{"compound": "MoTe2", "system": "sheet", "method": "DFT-PBE", "electron affinity (EA) [eV]": 3.81}
{"compound": "(0001) α-quartz SiO2 surface", "space_group": "P3221", "system": "slab thickness = 9.1 Å", "method": "HSE06@PBE", "electron affinity (EA) [eV]": 4.00, "lab value": "SiO2 (amorphous): electron affinity 0.9 eV (300 K, approximate)"}
{"compound": "(110) MgO surface", "system": "slab thickness = 7.5 Å", "method": "DFT-PBE", "electron affinity (EA) [eV]": 2.77, "lab value": "MgO (Fm-3m): electron affinity 1.2 eV"}
{"compound": "(110) BeTe surface", "space_group": "F-43m", "system": "slab thickness = 7.9 Å", "method": "DFT-PBE", "electron affinity (EA) [eV]": 3.51}
{"compound": "BiSbN2F2", "space_group": "C2/c", "system": "2D slab, 1-layer", "method": "B3LYP", "electron affinity (EA) [eV]": 4.12}
{"compound": "SnPtSSe3", "space_group": "Pm", "system": "2D slab, 1-layer", "method": "DFT-PBE", "remark": "doubtful", "electron affinity (EA) [eV]": 4.58}
{"compound": "(110) AlN surface", "space_group": "F-43m", "system": "slab thickness = 4.6 Å", "method": "PBE+D3", "electron affinity (EA) [eV]": 3.59, "lab value": "AlN (phase not stated): electron affinity 1.9 eV (clean surface, approximate)"}
{"compound": "zinc-blende InP", "space_group": "F-43m", "system": "(110) surface, 16.8 Å film", "method": "HSE06@PBE", "electron affinity (EA) [eV]": 4.09, "lab value": "electron affinity 4.4 eV ((110) face, derived from the photoelectric threshold)"}
{"compound": "(10-10) ordered Mg0.5Zn0.5O surface", "space_group": "R-3m", "system": "slab thickness = 3.5 Å", "method": "HSE06@PBE", "electron affinity (EA) [eV]": 3.83}
{"compound": "(001) K2NiF4-type Ba2SnO4 surface", "system": "slab thickness = 19.8 Å", "method": "PW91", "electron affinity (EA) [eV]": 1.17}
{"compound": "(110) GaP surface", "system": "slab thickness = 5.8 Å", "method": "HSE06@PBE", "electron affinity (EA) [eV]": 4.81, "lab value": "electron affinity 3.74 eV ((110) face, photoemission ionisation energy less the band gap)"}
{"compound": "(010) Al3BP4 surface", "space_group": "Cm", "system": "slab thickness = 9.3 Å", "method": "PBE+D3(BJ)", "electron affinity (EA) [eV]": 3.87}
{"compound": "(110) rock salt MgSe surface", "space_group": "Fm-3m", "system": "slab thickness = 9.7 Å", "method": "DFT-PBEsol", "electron affinity (EA) [eV]": 4.03}
{"compound": "(11-20) ordered In0.5Ga0.5Sb surface", "space_group": "P3m1", "system": "slab thickness = 8.9 Å", "method": "DFT-PBE", "electron affinity (EA) [eV]": 3.79}
{"compound": "(010) orthorhombic ZnSiN2 surface", "system": "slab thickness = 12.6 Å", "method": "HSE06@PBE", "electron affinity (EA) [eV]": 3.21}
{"compound": "(110) chalcopyrite ZnSnSb2 surface", "system": "slab thickness = 4.4 Å", "method": "HSEsol", "electron affinity (EA) [eV]": 4.23}
{"compound": "ZrTiS2Se2", "space_group": "Pm", "system": "2D slab, 2 ML", "method": "optB88-vdW", "remark": "doubtful", "electron affinity (EA) [eV]": 5.53}
{"compound": "(010) AlNbO4 surface", "space_group": "Pbcn", "system": "slab thickness = 11.3 Å", "method": "r2SCAN+rVV10", "electron affinity (EA) [eV]": 3.95}
{"compound": "Al3NPAs", "space_group": "P3m1", "system": "(11-20) surface, 5.5 Å film", "method": "WC", "electron affinity (EA) [eV]": 4.58}
{"compound": "(100) Y2Si3N4O3 surface", "space_group": "P-421m", "system": "slab thickness = 3.8 Å", "method": "DFT-PBE", "electron affinity (EA) [eV]": 2.40}
{"compound": "(11-20) wurtzite InSb surface", "space_group": "P63mc", "system": "slab thickness = 11.4 Å", "method": "DFT-PBE", "electron affinity (EA) [eV]": 3.69, "lab value": "InSb (F-43m): electron affinity 4.59 eV (300 K)"}
{"compound": "rock-salt YN", "space_group": "Fm-3m", "system": "(110) surface, 3.4 Å film", "method": "DFT (LDA)", "electron affinity (EA) [eV]": 2.17}
{"compound": "(010) ordered Mg0.4Zn0.6Te surface", "space_group": "R3m", "system": "slab thickness = 8.7 Å", "method": "PBE+U", "electron affinity (EA) [eV]": 3.23}
{"compound": "(100) ordered Ge0.25Si0.75 surface", "space_group": "P2/m", "system": "12.8 Å layer with hydrogen surface passivation", "method": "HSE06@PBE", "electron affinity (EA) [eV]": 3.53}
{"compound": "2H-GaS", "system": "2D slab, 1-layer", "method": "DFT (LDA)", "electron affinity (EA) [eV]": 4.01}
{"compound": "ordered InTe0.5Se0.5", "space_group": "R3m", "system": "2D slab, 1-layer", "method": "r2SCAN+D4", "remark": "doubtful", "electron affinity (EA) [eV]": 4.03}
{"compound": "rutile TiO2", "space_group": "P42/mnm", "system": "(001) surface, 5.8 Å film", "method": "DFT (LDA)", "electron affinity (EA) [eV]": 4.35, "lab value": "TiO2 (rutile, P42/mnm): electron affinity 3.9 eV (approximate)"}
{"compound": "Ge3SSeTe", "system": "2D slab", "method": "DFT-r2SCAN", "remark": "doubtful", "electron affinity (EA) [eV]": 5.46}
{"compound": "(010) MgCdZn2S4 surface", "space_group": "Cm", "system": "slab thickness = 3.9 Å", "method": "DFT-PBEsol", "electron affinity (EA) [eV]": 3.37}
{"compound": "GeSe", "system": "2D slab", "method": "DFT (LDA)", "electron affinity (EA) [eV]": 3.53}
{"compound": "rhombohedral MoS2", "system": "2D slab, 3 ML", "method": "DFT-PBEsol", "remark": "doubtful", "electron affinity (EA) [eV]": 4.29, "lab value": "MoS2 (P63/mmc): electron affinity 4 eV"}
{"compound": "MoSeTe", "space_group": "Pnma", "system": "sheet, 1 layer", "method": "r2SCAN+D3(BJ)", "electron affinity (EA) [eV]": 3.82}